First-principles data

Compound  Symmetry  Theory  Shear modulus [GPa]  Young's modulus [GPa]  expt.
orthorhombic Ca3 N1 Sb1  Cmcm  DFT-r2SCAN  33  82  -
trigonal Al1 C1 N1 Si1  P3m1  r²SCAN+rVV10  161  388  -
Sc4C2SCl  R-3m  DFT-r2SCAN  74  181  -
monoclinic Ag2 Al2 S3 Se1  C2  r²SCAN+rVV10  17  48  -
monoclinic H1 La5 N4  C2/m  DFT-r2SCAN  56  140  -
RbSbO3  R-3  r²SCAN+rVV10  37  95  -
monoclinic As4 Li7 V1  C2/c  r²SCAN+rVV10  30  73  -
orthorhombic N8 Y1 Zr5  Pmn2_1  DFT-r2SCAN  83  216  -
rhombohedral Bi4 Se3 Te3  R3m  r²SCAN+rVV10  19  48  -
cubic Ir1 Mn1 Ru1 Sn1  F-43m  DFT-r2SCAN  95  248  -
hexagonal Si1 W3 Zr2  P6_3/mmc  DFT-r2SCAN  84  221  -
tetragonal Cs3 N8 Si2 W2  I-42d  DFT-r2SCAN  50  134  -
ScPt2Al  Fm-3m  DFT-PBEsol  17  49  -
Na3Zn2SbO6  C2/m  DFT-r2SCAN  63  159  -
Li4AgI5  I-4  r²SCAN+rVV10  5  14  -
WSi  P213  DFT-r2SCAN  143  359  -
triclinic As24 Ge16 Mn1 P8 Zn15  P1  DFT-r2SCAN  45  112  -
monoclinic Bi2 Hg1 O4  C2/m  r²SCAN+rVV10  20  54  -
Sc4P3  I4/mmm  DFT-r2SCAN  59  145  -
monoclinic As5 Ga4 In1  P2_1  r²SCAN+rVV10  42  106  -
monoclinic Ga1 Ge2 Ni6 Sb1  P2_1/c  DFT-r2SCAN  62  166  -
Mn3FeCo4Sb2  R-3m  DFT-r2SCAN  99  249  -
triclinic Al8 Ga7 In1 Mg7 Mn1 O32  P1  DFT-r2SCAN  107  273  -
BaO  P63/mmc  DFT-PBEsol  30  81  BaO (Fm-3m): shear modulus 35.4 GPa